DFT results

Task: estimate the PBEsol result for rhombohedral NaBiSe2 (sodium bismuth selenide) in R-3m (on the lattice of AgBiSe2) (remark: without LO-TO splitting).
Answer: highest zone-center phonon frequency 192 cm-1

Task: estimate the PBEsol result for rhombohedral CuAsTe2 in R-3m (remark: without LO-TO splitting).
Answer: highest zone-center phonon frequency 172 cm-1

Task: estimate the PBE result for ScInN2 in C2/m (remark: without LO-TO splitting).
Answer: highest zone-center phonon frequency 565 cm-1

Task: estimate the MACE-MPA-0 (machine-learned potential) result for cubic V-Ag compound VAg3 in Pm-3m (remark: without LO-TO splitting).
Answer: highest zone-center phonon frequency 142 cm-1

Task: estimate the r2SCAN result for hexagonal TiC (titanium carbide) in P63mc (remark: without LO-TO splitting).
Answer: highest zone-center phonon frequency 870 cm-1

Q: What does GFN1-xTB (tight binding) give for cubic InN (indium nitride) in F-43m (-0.8% biaxial strain in the (001) plane) (remark: without LO-TO splitting)?
A: The highest zone-center phonon frequency is 428 cm-1.
In experiments on InN (F-43m), the highest zone-centre phonon is 457 cm⁻¹ (film, Raman scattering).

Task: estimate the LDA result for cubic Si3P4 in I-43d (remark: without LO-TO splitting).
Answer: highest zone-center phonon frequency 499 cm-1
Measurements on Si3P4 (P-43m) find a highest zone-centre phonon of 494 cm⁻¹ (nanostructure, infrared absorption).

Task: estimate the PBEsol result for wurtzite AlN (remark: without LO-TO splitting).
Answer: highest zone-center phonon frequency 715 cm-1
In experiments on AlN (F-43m), the highest zone-centre phonon is 646 cm⁻¹ (film, infrared spectroscopic ellipsometry).